Calculated properties

orthorhombic Sr₂Co₂O₅ (space group Ima2) was studied in LAK, where its computed band gap equals 0.9 eV.
cubic BeTe (space group F4̄3m) was studied in RPBE, where its lattice constant a equals 5.719 Å. Experimentally, it has a = 5.627 Å (B3).
Within LDA, MgAl₂O₄ spinel (remark: the highest polar mode's) is found to have a TO phonon at Γ of 678 cm⁻¹.
Within r²SCAN+D3, wurtzite AgI is found to have an isotropic shear modulus of 4.31 GPa, an isotropic Young's modulus of 12.4 GPa, an isotropic Poisson's ratio of 0.434, an elastic constant C11 of 36.9 GPa, an elastic constant C12 of 29.2 GPa and an elastic constant C13 of 27.0 GPa. As measured, it has a shear modulus of 4.4 GPa (β), a Young's modulus of 12 GPa (β), a Poisson's ratio of 0.4 (β), a C11 of 29.3 GPa (wurtzite, 298 K), a C12 of 21.3 GPa (β, single crystal, 298 K, constant electric field) and a C13 of 19.6 GPa (β, single crystal, 298 K, constant electric field).
defect stannite HgIn₂Te₄ was studied in rVV10, where its volume equals 37 Å³/atom. Measurements on HgIn2Te4 (I-4) find a volume of 33.81 Å³/atom (diffraction).
monoclinic Ba₂B₆O₉(OH)₄ (space group P2₁) was studied in revTPSS, where its lattice constant a equals 6.851 Å, its lattice constant b equals 8.749 Å, its lattice constant c equals 8.523 Å and its cell angle β equals 100.89 degrees.
Within HSE06, rock-salt LiI is found to have a volume of 27 Å³/atom. When it is measured, the volume is 27.00 Å³/atom (diffraction).
monoclinic Mo₂S₃ (space group P2₁/m) was studied in HSE06+D3, where its spin moment of Mo equals 0.39 μB.